DFT results

Task: estimate the PET-OMat-S (machine-learned potential) result for Pt$_3$Al [#221].
Answer: ΔH$_f$ -0.7 eV atom⁻¹
As measured, Pt3Al (P4/mbm) has a formation enthalpy of -280 kJ/mol (quoted from the de Boer 1988 and Pretorius 1991 compilations).

Task: estimate the PBEsol result for AgLiSn2Br6 [R3].
Answer: average volume per atom 29 A^3/atom